Simulation summary

Within r2SCAN, AuLi<sub>2</sub>Pd (Fm-3m, #225) is found to have a formation energy of -0.49 eV/atom. Within r2SCAN, C<sub>2</sub>LuMn (Pnma, #62) is found to have a formation energy of -0.18 eV/atom. L21 Fe<sub>2</sub>MnSi was studied in r2SCAN, where its formation energy equals -0.18 eV/atom. Li<sub>2</sub>MgS<sub>4</sub>Si (Pnma, #62) was studied in r2SCAN, where its formation energy equals -1.23 eV/atom. Within r2SCAN+rVV10, GeIr<sub>2</sub>SSe<sub>2</sub> (Pc, #7) is found to have a formation energy of -0.47 eV/atom. Experiment gives Na2B2O4 (R-3c) a formation enthalpy of -1958.1 kJ/mol (298 K). NaBO<sub>2</sub> (sodium metaborate) (Pnma, #62) was studied in r2SCAN, where its formation energy equals -2.39 eV/atom. Within r2SCAN, Al<sub>2</sub>LiNi (Fm-3m, #225) is found to have a formation energy of -0.48 eV/atom. Within PBE, MgH (magnesium monohydride) (Fm-3m, #225) is found to have a formation energy of 0.23 eV/atom. F<sub>2</sub>O<sub>6</sub>V<sub>2</sub>Zr (C2/m, #12) was studied in r2SCAN+rVV10, where its formation energy equals -3.00 eV/atom. Within r2SCAN, HfNiSb (F-43m, #216) is found to have a formation energy of -0.57 eV/atom. InO<sub>3</sub>Sb (R3m, #160) was studied in r2SCAN, where its formation energy equals -1.55 eV/atom. TaNi4 (I4/m) was studied in PBE, where its formation energy equals -0.26 eV/atom. Measurements on NaHS (trigonal, R-3m) find a formation enthalpy of -236 kJ/mol (298 K). NaHS (sodium sulfhydrate) (R3m, #160) was studied in rev-vdW-DF2, where its formation energy equals -0.72 eV/atom. Within r2SCAN+rVV10, EuCl5 (Cmmm) is found to have a formation energy of -1.55 eV/atom. Within r2SCAN, GeMoN<sub>2</sub>S (P3m1, #156) is found to have a formation energy of -0.51 eV/atom. Within r2SCAN, MnNaSb (P4/nmm, #129) is found to have a formation energy of -0.42 eV/atom. B<sub>2</sub>RuY (Pnma, #62) was studied in r2SCAN+rVV10, where its formation energy equals -0.66 eV/atom. Within r2SCAN+D4, 2H-tungsten sulfide selenide is found to have a formation energy of -0.76 eV/atom. CdCs<sub>2</sub>O<sub>2</sub> (Ibam, #72) was studied in HSE06, where its formation energy equals -1.02 eV/atom. CuAu-ordered AlAs<sub>2</sub>Ga was studied in optB86b-vdW, where its formation energy equals -0.42 eV/atom. AgS<sub>2</sub>Y (R-3m, #166) was studied in r2SCAN+rVV10, where its formation energy equals -1.54 eV/atom. As measured, TeO2 (P41212) has a formation enthalpy of -322.7 kJ/mol. Within r2SCAN, TeO<sub>2</sub> (tellurium(IV) oxide) (Pnma, #62) is found to have a formation energy of -0.98 eV/atom. Within r2SCAN+rVV10, Ba<sub>3</sub>Nb<sub>2</sub>O<sub>9</sub>Sr (P6<sub>3</sub>/mmc, #194) is found to have a formation energy of -3.23 eV/atom. PbTeO<sub>3</sub> (lead(II) tellurite) (P2<sub>1</sub>/c, #14) was studied in rev-vdW-DF2, where its formation energy equals -1.19 eV/atom.